Calculated properties

crystal & space group & system & theory & theoretical E$_g$ [eV] & experimental value \\
\hline
Y$_3$Ge$_2$ & P4/mbm & (100)-oriented surface, film thickness 11.3 Å & HSE & 0.00 & - \\
A15 PbNb$_3$ & - & - & HSE & 0.00 & band gap = 0 eV (A15, a metal, no gap) \\
FeCo3Pd3 & Imm2 & (100) surface, 5.3 Å film & HSE & 0.00 & - \\
Sc2AsTe & P63/mmc & (11-20) surface, 7.8 Å film & HSE12 & 0.00 & - \\
Zn$_3$Y$_2$ & Cmcm & - & r²SCAN & 0.00 & - \\
Sn$_2$VS$_2$Se$_4$ & Cm & - & HSEsol & 0.00 & - \\
MoScB$_2$ & Amm2 & (010)-oriented surface, film thickness 4.9 Å & GGA-PBEsol & 0.00 & - \\
HgRb$_2$GeSe$_4$ & I-4 & (100)-oriented surface, film thickness 7.7 Å & r²SCAN & 1.77 & - \\
Ag$_2$CaSiS$_4$ & I222 & - & HSE & 1.45 & - \\
Sc$_3$SiN & P4/mbm & - & HSE & 0.00 & - \\
digallium pentatelluride & I4/m & (101)-oriented surface, film thickness 20.6 Å & N12-SX & 1.51 & Ga2Te5 (I4/m): smallest direct gap = 1.36 eV (film, optical absorption corrected for scattering) \\
NiPdGe & P2$_1$/m & - & HSE & 0.00 & - \\
Pt$_5$W & Cmmm & (100)-oriented surface, film thickness 3.9 Å & HISS & 0.00 & - \\
Ru$_4$TiGe$_3$ & I4/mmm & (100)-oriented surface, film thickness 8.5 Å & HSE & 0.00 & - \\
NiPt$_4$Co & P4/mmm & (110)-oriented surface, film thickness 5.7 Å & AM05 & 0.00 & - \\
RhZr$_4$Ge & I422 & - & HSE & 0.00 & - \\
CuHfSc$_2$ & P4/mmm & (110)-oriented surface, film thickness 4.4 Å & DFT-LDA & 0.00 & - \\
FeRbCs$_2$F$_6$ & Fm-3m & (110)-oriented surface, film thickness 9.7 Å & HISS & 6.09 & - \\
TiTa$_2$Ba$_3$O$_9$ & P-3m1 & - & HSE & 0.00 & - \\
NbP2 & C2/m & - & HSE & 0.00 & - \\
Cr$_2$NbSe$_5$S & Cm & - & rev-vdW-DF2 & 0.00 & - \\
ScRhCoIn & F-43m & (110) surface, 11.0 Å film & DFT-LDA & 0.00 & - \\
GaFeMnV & F-43m & - & GGA-PBEsol & 0.00 & - \\
Ti$_4$Zr & I4/m & - & HSE & 0.00 & - \\